DFT results

MACE-MPA-0 (machine-learned potential) run on Y2Fe3Al (R-3m), neutral Y vacancy, 24-atom cell, from the pure elements finished: formation energy = 1.7 eV
PET-OMat-S (machine-learned potential) run on SnGe2SiSe8 (P-4, no. 81), neutral vacancy on the Si sublattice, 48-atom cell, μi = μi(pure element) finished: formation energy = 3.3 eV
DFT-HSE06 run on KBa2BiO5 (Immm), P substituting for O (next to 1 Bi), 1 in 20 finished: ΔE_sub = 4.5 eV
PET-OMat-S (machine-learned potential) run on Hf3Ge2 (P4/mbm, no. 127), W-for-Ge substitution, 1 of 12 replaced finished: ΔE_sub = 2.9 eV
HSE03 run on Zr4CoPt (1 0 1) surface (P4/mcc, no. 124), 4.1 Å thick film finished: density of electronic states g(E) within roughly 0.2 eV on either side of the Fermi level = 1.012 states/eV per atom
DFT-r2SCAN run on Cr5Al (1 0 1) surface (P4/mmm, no. 123), 8.2 Å thick film (remark: doubtful) finished: theoretical Eg = 0.0 eV
DFT-PBEsol run on wurtz-kesterite Li2ZnSnS4, Au-for-Zn substitution, 25% Au-doped finished: theoretical largest spacing between adjacent energy levels near the Fermi level = 1.435 eV, theoretical energy of the lowest unoccupied state relative to the highest occupied state = 0.141 eV; vs measured: undoped Li2ZnSnS4 (Pc): band gap = 2.87 eV (powder, diffuse reflectance)
HISS run on TaMn (Pm-3m) finished: density of electronic states g(E) within roughly 0.2 eV on either side of the Fermi level = 0.159 states/eV per atom, Fermi-surface average of vF = 8.088 10⁵ m/s
DFT-r2SCAN run on LaAgIn5 (P4/mmm), neutral In vacancy (11-fold site), 28-atom cell finished: mean outward relaxation of the nearest neighbours around the defect = -0.061 Å, displacement d_max of the most displaced host atom = 0.170 Å
DFT-HSE06 run on Zr3Ti2Ir3 (P6_3/mcm, no. 193) finished: density of electronic states g(E) within roughly 0.4 eV on either side of the Fermi level = 0.772 states/eV per atom
DFT-PBEsol run on Co2Ni2Cu3 (R-3m, no. 166) finished: V/N = 11 Å³/atom
DFT-HSE06 run on Sc8Hf2Zr (1 0 0) surface (P-1, no. 2), 15.8 Å thick film finished: WF = 3.0 eV